Simulation summary

formula & symmetry & system & functional & remark & calculated minimum vertical band gap [eV] & lab value \\
\hline
SnSiGe$_{2}$ & Cm, no. 8 & +1% biaxial strain in the (001) plane & PBE0 & - & 1.354 & - \\
BaSrHf2O6 & P4/mmm & - & GGA-PBE & - & 4.075 & - \\
CaHBr & P4/nmm, no. 129 & +2% biaxial strain in the (001) plane & PBE+D3 & - & 3.861 & - \\
LiF & - & - & PBE0@PBE & - & 12.32 & band gap = 14.2 eV \\
Al2O3 & R3m & - & r2SCAN+SOC & - & 5.065 & Al2O3 (α (sapphire), R-3c): band gap = 8.8 eV \\
TiSnS$_{4}$ & P3m1, no. 156 & +2% biaxial strain in the (0001) plane, other dimensions held & LDA & - & 0.390 & - \\
WO3 & P4/nmm & -2% biaxial strain in the (001) plane & HSE06@PBE & - & 2.228 & unstrained WO3 (P21/c): smallest direct gap = 3.5 eV (direct optical gap, photoelectrochemical) \\
WMoSe$_{4}$ & Pmma, no. 51 & - & HSE06@PBE & - & 1.584 & WMoSe4 (alloy, P63/mmc): smallest direct gap = 1.6 eV (80 K, reflectance) \\
Na3AlF6 & Fm-3m & - & GGA-PBEsol & - & 5.929 & - \\
NaLiIr$_{2}$O$_{4}$ & P2/m, no. 10 & +1.2% biaxial strain in the (010) plane & r²SCAN & - & 1.758 & - \\
SiGe & R$\bar{3}$m, no. 166 & - & revPBE & - & 0.986 & - \\
BiVO4 & Cmmm & - & r²SCAN & doubtful: the gap is so narrow that the bands may be crossed or inverted & 0.124 & - \\
Sn$_{2}$GeSiO$_{8}$ & C2/m, no. 12 & - & HSE06@PBE & - & 2.891 & - \\
Ba$_{3}$SnTi$_{2}$O$_{9}$ & P4/mmm, no. 123 & - & LAK & - & 2.478 & - \\
AlBN$_{2}$ & R3m, no. 160 & +2% biaxial strain in the (0001) plane, other dimensions held & GW (G0W0 from PBE) & - & 5.511 & - \\
Hg$_{3}$ZnS$_{2}$Se$_{2}$ & Cm, no. 8 & on the lattice of Cd3ZnS2Se2 & HSE03 & - & 0.478 & - \\